Computed values

DFT (PBE) predicts that oldhamite (calcium sulphide) (under 4 GPa) has a V/N of 21.9 Å3/atom. Experimentally, CaS (Fm-3m) at ambient pressure has a volume of 23.03 Å³/atom (diffraction).
MACE-MPA-0 (machine-learned potential) predicts that cubic AlRu₂Mo (Fm3̄m) has a compression modulus of 272 GPa.
DFT (PBEsol) gives antifluorite dilithium selenide (+1.6% uniaxial deformation along [001], cell otherwise fixed) a mean NN distance of 2.589 angstrom, a shortest Se nearest-neighbour distance of 2.589 angstrom and a longest Se bond length in the first coordination shell of 2.589 angstrom.
DFT (LDA) gives hexagonal tantalum mononitride (TaN) (P6̄2m) a mean density of states in a window of roughly ±0.2 eV centred on EF of 0.095 states/eV per atom.